At the r2SCAN level, LaOBr (space group #139) shows a cell volume per atom of 28 Å³/atom. In the lab, LaOBr (P4/nmm) shows a volume of 21.07 Å³/atom (diffraction).